First-principles data

We ran HSE06+D3 on an Al-for-Ga substitution in GaS (space group R-3m) (25% Al substitution) and found that its theoretical maximum gap around the Fermi energy is 2.382 eV and its theoretical E_gap (HOMO-LUMO) is 2.382 eV. In the lab, GaS (3-layer polytype, R-3m) shows a band gap of 2.55 eV (film, room-temperature photoluminescence).
We ran HSE06 on a neutral Os vacancy in NbOsSb (space group F-43m) (24-atom supercell) (remark: doubtful) and found that its theoretical maximum gap around the Fermi energy is 0.675 eV, its net spin magnetization integrated over the cell is 2 μB and its maximum atom-resolved spin moment is 0.347 μB.
We ran DSH on tetragonal Ba2CoSi2O7 and found that its theoretical maximum gap around the Fermi energy is 6.931 eV, its theoretical E_gap (HOMO-LUMO) is 6.931 eV and its maximum atom-resolved spin moment is 2.748 μB.
When Cs2Ag2HfSe4 (space group C222) is calculated with r2SCAN, the theoretical maximum gap around the Fermi energy is 2.279 eV and the theoretical E_gap (HOMO-LUMO) is 2.279 eV.
We ran HSE06 on GaAl6PAs6 (space group R3m) and found that its theoretical maximum gap around the Fermi energy is 2.139 eV and its theoretical E_gap (HOMO-LUMO) is 2.139 eV.
We ran mTASK on RaZnPF (space group P4/nmm) and found that its theoretical maximum gap around the Fermi energy is 1.078 eV and its theoretical E_gap (HOMO-LUMO) is 1.078 eV.
We ran r2SCAN on neutral interstitial Li in BaZnO2 (space group Cmcm) (32-atom supercell) and found that its theoretical maximum gap around the Fermi energy is 2.854 eV and its theoretical E_gap (HOMO-LUMO) is 0.000 eV.
We ran HSE06 on Be substituting for Te (4-fold site) in Ga2Te5 (space group I4/m) (1 in 20) and found that its theoretical maximum gap around the Fermi energy is 1.467 eV and its theoretical E_gap (HOMO-LUMO) is 1.467 eV. Experiment gives Ga2Te5 (I4/m) a smallest direct gap of 1.36 eV (film, optical absorption corrected for scattering).
When Ba2BiNbO6 (space group I4/m) is calculated with r2SCAN+D3(BJ), the theoretical maximum gap around the Fermi energy is 2.516 eV and the theoretical E_gap (HOMO-LUMO) is 2.516 eV. Experimentally, Ba2BiNbO6 (double perovskite, R-3) has a band gap of 2.8 eV (film, 300 K, UV-vis-NIR absorption).
We ran PBEsol on N substituting for O (site 3 of 7) in La2Zr2GeO9 (space group C2/m) (1 in 18) (remark: doubtful) and found that its theoretical maximum gap around the Fermi energy is 2.369 eV.
We ran B3LYP on AlSCl (space group P21/m) and found that its theoretical maximum gap around the Fermi energy is 5.444 eV and its theoretical E_gap (HOMO-LUMO) is 5.444 eV.
We ran DSH on BeV2O6 (space group C2) and found that its theoretical maximum gap around the Fermi energy is 5.307 eV and its theoretical E_gap (HOMO-LUMO) is 5.307 eV.
When a Cd-for-In substitution (site 3 of 3) in In3Ga3AlP7 (space group R3m) (1 out of 9) is calculated with WC (remark: doubtful), the theoretical maximum gap around the Fermi energy is 0.564 eV.
When Al substituting for Rh in MnRh2S4 (space group I41/amd) (1 in 8) is calculated with BEEF-vdW, the theoretical maximum gap around the Fermi energy is 0.606 eV and the theoretical E_gap (HOMO-LUMO) is 0.606 eV.
When a Cl-for-Br substitution in NaO2Br (space group P21/c) (12.5% Cl substitution) is calculated with r2SCAN, the theoretical maximum gap around the Fermi energy is 2.480 eV and the theoretical E_gap (HOMO-LUMO) is 2.480 eV.
We ran optB88-vdW on a S-for-Te substitution (next to 3 W) in ordered W0.75Mo0.25Se1.25Te0.75 (space group P1) (1 out of 12) and found that its theoretical maximum gap around the Fermi energy is 0.942 eV and its theoretical E_gap (HOMO-LUMO) is 0.942 eV.
When AgCuHgGeTe4 (space group I-4) is calculated with HSE06, the theoretical maximum gap around the Fermi energy is 0.222 eV and the theoretical E_gap (HOMO-LUMO) is 0.222 eV.
We ran HSE06 on CdZn2S2Se (space group P63mc) and found that its theoretical maximum gap around the Fermi energy is 2.407 eV and its theoretical E_gap (HOMO-LUMO) is 2.407 eV.
When Ru substituting for W in scheelite-type BaWO4 (space group I41/a) (10% Ru) is calculated with HSE06, the theoretical maximum gap around the Fermi energy is 2.678 eV, the theoretical E_gap (HOMO-LUMO) is 2.678 eV, the net spin magnetization integrated over the cell is 2 μB and the maximum atom-resolved spin moment is 0.950 μB.
When a neutral Al vacancy (site 1 of 2) in Ga3Al4P7 (space group R3) (28-atom supercell) is calculated with DSH, the theoretical maximum gap around the Fermi energy is 1.130 eV, the theoretical E_gap (HOMO-LUMO) is 1.010 eV, the net spin magnetization integrated over the cell is 2.999 μB and the maximum atom-resolved spin moment is 0.302 μB.
When a neutral P vacancy (site 1 of 5) in In3Al3P5Sb (space group Cm) (36-atom supercell) is calculated with PBEsol (remark: doubtful), the theoretical maximum gap around the Fermi energy is 0.226 eV.
When chalcopyrite ZnGeAs2 (space group I-42d) is calculated with HISS, the theoretical maximum gap around the Fermi energy is 1.507 eV and the theoretical E_gap (HOMO-LUMO) is 1.507 eV. When it is measured, the band gap is 1.15 eV.
When a neutral Zn vacancy (site 2 of 3) in ordered Mg0.25Zn0.75S0.75Te0.25 (space group Pm) (32-atom supercell) is calculated with DD-r2SCANH, the theoretical maximum gap around the Fermi energy is 2.460 eV and the theoretical E_gap (HOMO-LUMO) is 0.000 eV.
We ran evGW0@PBEsol on ordered In0.25Al0.75As0.75Sb0.25 (space group P3m1) and found that its theoretical maximum gap around the Fermi energy is 1.086 eV and its theoretical E_gap (HOMO-LUMO) is 1.086 eV.
We ran HSE06 on Mn substituting for Cu in 2H-CuAlO2 (space group P63/mmc) (1 in 8) and found that its theoretical maximum gap around the Fermi energy is 1.071 eV, its theoretical E_gap (HOMO-LUMO) is 0.887 eV, its net spin magnetization integrated over the cell is 4 μB and its maximum atom-resolved spin moment is 3.720 μB.
When As substituting for S (site 2 of 3) in Mg6S5Se (space group C2/m) (1 in 20) is calculated with HSE06, the theoretical maximum gap around the Fermi energy is 1.781 eV, the theoretical E_gap (HOMO-LUMO) is 0.762 eV, the net spin magnetization integrated over the cell is 1 μB and the maximum atom-resolved spin moment is 0.431 μB.
We ran PBEsol on Hf2N2Se (space group P63/mmc) and found that its theoretical maximum gap around the Fermi energy is 0.536 eV and its theoretical E_gap (HOMO-LUMO) is 0.536 eV.
When neutral interstitial O in TlGeSbBr6 (space group P312) (27-atom supercell) is calculated with PBEsol, the theoretical maximum gap around the Fermi energy is 1.741 eV and the theoretical E_gap (HOMO-LUMO) is 0.000 eV.
We ran DD-RSH-CAM on MgZn3Sn2SO7 (space group P1) (large pair separation) (remark: doubtful: the cells may differ in a second way, such as a distortion that only some of them made, so their differences needn't come from the stated change) and found that its theoretical maximum gap around the Fermi energy is 3.596 eV and its theoretical E_gap (HOMO-LUMO) is 3.596 eV.
We ran GW (G0W0 from r2SCAN) on PtS4F (space group P-1) and found that its theoretical maximum gap around the Fermi energy is 2.635 eV and its theoretical E_gap (HOMO-LUMO) is 2.635 eV.
We ran HSE06 on a neutral Tl vacancy (site 2 of 2) in FrTl3I4 (space group Cmmm) (32-atom supercell) and found that its theoretical maximum gap around the Fermi energy is 3.395 eV and its theoretical E_gap (HOMO-LUMO) is 0.000 eV.
We ran HISS on a Lu-for-Ac substitution in AcHO2 (space group P21) (1 out of 8) and found that its theoretical maximum gap around the Fermi energy is 5.675 eV and its theoretical E_gap (HOMO-LUMO) is 5.675 eV.